Simulation summary

As measured, BiOBr (P4/nmm) has a band gap of 2.65 eV (powder, diffuse-reflectance absorption edge). GW (G0W0@r²SCAN) predicts that tetragonal BiOBr has a calculated band gap of 3.32 eV.

r2SCAN meta-GGA predicts that InSnI3 [R-3, No. 148] has a calculated band gap of 1.70 eV.

HSE03 gives a (110) film of AgCu3 (about 8 Å thick ({100} on the underlying cubic axes), with Rh for the outermost Ag) a calculated band gap of 0.00 eV.

HSE06 hybrid DFT gives a (1 1 0) slab of ordered Hf0.5Ti0.5Ge2 [C2/m, No. 12] (11.8 Å thick film) a calculated band gap of 0.00 eV.